We ran PET-OMat-S+D3(BJ) (machine-learned potential) on ScInAl2N4 (scandium indium aluminum nitride) in P4/mmm and found that its average volume per atom is 10.4 Å^3/atom.
When PbGe (lead germanide) in P6_3mc is calculated with rVV10, the average volume per atom is 34.5 Å^3/atom.
We ran rev-vdW-DF2 on TiMoS3Se in P3m1 and found that its average volume per atom is 19.0 Å^3/atom.
We ran DFT-LDA on C15 CaAl2 in Fd-3m ((001) biaxial strain, ε = +3%) and found that its average volume per atom is 21.0 Å^3/atom. Measurements on unstrained CaAl2 (Fd-3m) find a volume of 21.49 Å³/atom (diffraction).
When BaSrRu2O6 (barium strontium ruthenium oxide) in Imm2 is calculated with DFT (PBE), the average volume per atom is 12.9 Å^3/atom.
We ran DFT (PBEsol) on bcc Ta and found that its average volume per atom is 17.7 Å^3/atom. When it is measured, the volume is 18.06 Å³/atom (diffraction).
When SrCaTa2O6 (strontium calcium tantalum oxide) in Imm2 is calculated with SevenNet-l3i5 (machine-learned potential), the average volume per atom is 13.0 Å^3/atom.
When BaCr2F8 in I422 is calculated with PBE+U, the average volume per atom is 15.4 Å^3/atom.